First-principles data

We ran DFT-HSE06 on the (111) surface of CoPt3 (Pm-3m) (4.4 Å film) and found that its theoretical energy gap is 0.0 eV.

When Ge4SSe3 (P2_1/m) is calculated with sX-LDA, the theoretical energy gap is 1.3 eV. When GeS0.25Se0.75 (alloy, Pnma) is measured, the band gap is 1.27 eV (nanostructure, diffuse reflectance).

We ran DFT-PBEsol on CsHSe(11-20) (R3m) (16.8-Å-thick slab) and found that its surface energy per unit area is 0.1 J/m2.

We ran WC on intermetallic Pt5Cu(110) (C2/m) (10.7-Å-thick slab) and found that its work function Φ is 5.3 eV.

When a (10-11)-oriented surface of calcium selenide Ca4Se3 (R-3m) (3.5-Å-thick slab) is calculated with DFT-PBEsol, the work function Φ is 3.0 eV.

When AsCu2GaSe4(100) (I-42m) (8.5-Å-thick slab) is calculated with DFT-r2SCAN, the surface energy per unit area is 0.5 J/m2.

When a neutral sodium antisite on the nickel site in sodium nickel tin oxide Na2NiSnO4 (P2/m) (supercell size: 32 atoms) is calculated with AK13, the theoretical widest band gap in the vicinity of the Fermi level is 1.774 eV and the theoretical electronic gap between occupied and empty levels is 0.118 eV.

We ran DFT-r2SCAN on Pt substituting for Cu (site 1 of 2) in Cu3SbS4 (Pmn21) (1 in 12) and found that its lattice parameter along the a axis is 7.607 Å, its lattice parameter b is 6.509 Å, its lattice parameter c is 6.312 Å, its average distance from the impurity site to the 4 nearest atoms is 2.328 Å and its per-atom volume change ΔV/V0 is 0.935 %.

When a (100)-oriented surface of vanadium bismuth oxide VBiO3 (Pnma) (5.6-Å-thick slab) is calculated with LDA+U, the maximum spin magnetic moment on a single atom is 1.573 μ_B.

When intermetallic Sc2HfIr3 (P4/mmm) is calculated with DFT-r2SCAN, the lattice parameter along the a axis is 3.139 Å, the lattice parameter c is 10.34 Å, the density is 13.78 g/cm3, the nearest-neighbor distance averaged over all atoms is 2.784 Å and the shortest nearest-neighbor distance is 2.783 Å.

We ran SCAN+rVV10 on AlGaIn2S2Se2 (Cm) and found that its E_form is -0.7 eV/atom.

We ran DFT-r2SCAN on BC3Co8 (C2/m) (remark: doubtful: the cells may be in different spin or electronic states, so their differences needn't come from the stated change) and found that its Hill-averaged shear modulus GH is 80.74 GPa and its Hill Young's modulus EH is 216.1 GPa.

We ran SevenNet-0 (machine-learned potential) on neutral oxygen at an interstitial site in intermetallic CaAuBi2 (P4/nmm) (32-site supercell, all Δμ = 0 relative to the elemental phases) and found that its energy of formation is -1.6 eV.

When Ge3Se3SnTe(11-20) (R3m) (6.1-Å-thick slab) is calculated with DFT (LDA) (remark: doubtful: it includes the strain energy of another functional's geometry), the surface energy per unit area is 0.5 J/m2.

When a bismuth substitutional on germanium (site 1 of 5) in CGe5Si3Sn3 (Cm) (on 1 of 15 sublattice sites) is calculated with DFT-HSE06, the substitutional energy is 1.5 eV.

We ran PET-OMat-S (machine-learned potential) on a (010)-oriented surface of strontium platinum indium antimonide SrPt2InSb (P2_1/m) (4.5-Å-thick slab) and found that its surface energy per unit area is 0.6 J/m2.

When a gold substitutional on hafnium (4-fold site) in hafnium silicide Hf3Si2 (P4/mbm) (on 1 of 24 sublattice sites) is calculated with SevenNet-0 (machine-learned potential), the substitutional energy is 1.1 eV.

When a lutetium substitutional on tantalum (site 2 of 2) in 4Hb-Se2Ta (on 1 of 12 sublattice sites) is calculated with optB88-vdW (remark: doubtful: it includes the strain energy of another functional's geometry), the substitutional energy is -0.9 eV.

When intermetallic Nb2Al3(100) (C2/m) (10.4-Å-thick slab) is calculated with DFT-PBEsol, the work function Φ is 4.1 eV.

When Ag4SbSe4 (C2/m) is calculated with DFT-PBEsol (remark: doubtful), the density of electronic states g(E) within roughly 0.2 eV on either side of the Fermi level is 0.291 states/eV per atom.

When neutral lithium at an interstitial site in barium magnesium phosphide Ba2MgP2 (Ibam) (30-site supercell, all Δμ = 0 relative to the elemental phases) is calculated with PET-MAD-S 1.6 (machine-learned potential), the energy of formation is 0.0 eV.

When neutral copper at an interstitial site in GeLu2O7Si (Cm) (supercell size: 33 atoms) is calculated with RS-DDH (remark: doubtful), the theoretical widest band gap in the vicinity of the Fermi level is 2.364 eV.

We ran DFT-r2SCAN on the (11-20) surface of Be2HgZnTe4 (P3m1) (8.3 Å film) and found that its IP is 5.5 eV.

We ran PET-OMat-S (machine-learned potential) on FeMg4Nb4Ni4Ru3 (P-43m) and found that its B0 is 157 GPa.